Calculated properties

ScRuGa [Cmcm]
functional: HSEsol
calculated band gap: 0.00 eV

AlGaAsN [#156]
functional: HSE06 hybrid DFT
calculated band gap: 0.00 eV

barium yttrium oxide Ba₃Y₄O₉ [#146]
functional: DD-r2SCANH+SOC
calculated band gap: 5.95 eV
experiment: band gap 5.59 eV (powder, diffuse reflectance)

Na₈SF₆ [#148], on the lattice of Ag8SF6
functional: B3LYP+SOC
calculated band gap: 3.97 eV

strontium bismuth molybdenum hydride Sr₄BiMoH₄ [#65]
functional: HSE06 hybrid DFT
calculated band gap: 0.00 eV

Ca2LaTaO6 [C2/m]
functional: AM05
calculated band gap: 3.35 eV

bismuth tungsten oxide Bi₆WO₁₂ [#148]
functional: B1WC
calculated band gap: 3.43 eV

Al₃BN₂P₂ [#115], +1.6% biaxial strain in the (001) plane
functional: DFT (PBEsol)
calculated band gap: 0.50 eV

Zr4Cd [I4/mmm]
functional: r2SCAN meta-GGA
calculated band gap: 0.00 eV

AgYCaSrSe₄ [#10], +1.6% biaxial strain in the (001) plane
functional: HSE06 hybrid DFT
calculated band gap: 1.90 eV

magnesium zirconium carbide MgZr₂C [#194]
functional: sX-LDA
calculated band gap: 0.00 eV

YZn₂Al₂ intermetallic [#139]
functional: DFT-LDA
calculated band gap: 0.00 eV

D019 InTi₃
functional: HSE03
calculated band gap: 0.00 eV

AlB2-type zirconium diboride, +2.25% shear strain between [11-20] and [1-100]
functional: r2SCAN meta-GGA
calculated band gap: 0.00 eV

ordered NbAs₀.₅P₀.₅ [#7]
functional: DFT-LDA
calculated band gap: 0.00 eV

MgAgAs-type PtTiGe, +3% biaxial strain in the (110) plane
functional: evGW0@r2SCAN
calculated band gap: 1.07 eV